Calculated properties

Task: estimate the GGA-PBEsol result for Li6BaZn2 (space group P-3m1).
Answer: mean atomic volume 21.6 Å³/atom

Task: estimate the r²SCAN result for AgYSe$_{2}$ (space group #113).
Answer: mean atomic volume 24.6 Å³/atom

Q: What does HSE06+D3 give for Zr$_{2}$Cd$_{5}$S$_{4}$Cl$_{10}$ (space group #164)?
A: The mean atomic volume is 23.4 Å³/atom.

Q: What does r²SCAN give for tantalum monohydride (TaH) (space group #66)?
A: The mean atomic volume is 10.2 Å³/atom.

Q: What does r2SCAN+rVV10 give for AlTeBr (space group #186)?
A: The mean atomic volume is 32.5 Å³/atom.

Task: estimate the r²SCAN result for RhCeGeN (space group #129).
Answer: mean atomic volume 17.2 Å³/atom

Q: What does r²SCAN give for Al$_{6}$Li$_{5}$H$_{4}$ (space group #166)?
A: The mean atomic volume is 11.8 Å³/atom.

Task: estimate the r2SCAN+rVV10 result for Tl$_{6}$Sr$_{7}$Br$_{2}$ (space group #65).
Answer: mean atomic volume 33.1 Å³/atom

Task: estimate the r2SCAN+rVV10 result for RhBiSe (space group #198).
Answer: mean atomic volume 21.0 Å³/atom

Measurements on PbBr2 (Pnma) find a volume of 30.32 Å³/atom (diffraction).
Q: What does r²SCAN give for plumbous bromide (PbBr$_{2}$) (space group #147)?
A: The mean atomic volume is 36.6 Å³/atom.

Task: estimate the r²SCAN result for CdCsSb (space group #198).
Answer: mean atomic volume 40.2 Å³/atom

Task: estimate the r2SCAN+rVV10 result for AuGe$_{2}$SbTe$_{4}$ (space group #65).
Answer: mean atomic volume 26.6 Å³/atom

Task: estimate the GGA-PBE result for SnThB (space group #194).
Answer: mean atomic volume 20.7 Å³/atom

Measurements on Ca(ClO2)2 (Ccce) find a volume of 14.84 Å³/atom (293 K, diffraction).
Task: estimate the r2SCAN+rVV10 result for Ca(ClO2)2 (space group P-1).
Answer: mean atomic volume 14.2 Å³/atom

In the lab, AuCsO (I4/mmm) shows a volume of 26.54 Å³/atom (diffraction).
Task: estimate the r²SCAN result for AuCsO (space group #139).
Answer: mean atomic volume 27.0 Å³/atom

Task: estimate the r2SCAN+rVV10 result for GaCsSe$_{2}$-mC16 (space group #15).
Answer: mean atomic volume 33.3 Å³/atom

Q: What does r2SCAN+rVV10 give for SnP (space group P2/m)?
A: The mean atomic volume is 25.4 Å³/atom.

Q: What does HSE06 give for K$_{2}$ClF$_{6}$H (space group #2)?
A: The mean atomic volume is 17.7 Å³/atom.

When RbAuI4O12 (C2) is measured, the volume is 16.34 Å³/atom (293 K, diffraction).
Q: What does r²SCAN give for RbAuI$_{4}$O$_{12}$ (space group #5)?
A: The mean atomic volume is 16.7 Å³/atom.

Task: estimate the r²SCAN result for LiYbGa4 (space group P-6m2).
Answer: mean atomic volume 18.4 Å³/atom

In experiments on PdF4 (Fdd2), the volume is 12.57 Å³/atom (diffraction).
Task: estimate the r²SCAN result for palladium(IV) fluoride (PdF$_{4}$) (space group #43).
Answer: mean atomic volume 12.5 Å³/atom

Task: estimate the r²SCAN result for Sr6TlPb (space group Pmm2) (no spin).
Answer: mean atomic volume 41.1 Å³/atom

When Y2BaSi2O7F2 (P-1) is measured, the volume is 13.37 Å³/atom (293 K, diffraction).
Q: What does r2SCAN+rVV10 give for Y$_{2}$BaSi$_{2}$O$_{7}$F$_{2}$ (space group #2)?
A: The mean atomic volume is 13.2 Å³/atom.

In experiments on K3Cu3P2 (R-3m), the volume is 23.53 Å³/atom (diffraction).
Task: estimate the HSE06 result for K3Cu3P2 (space group R-3m).
Answer: mean atomic volume 23.9 Å³/atom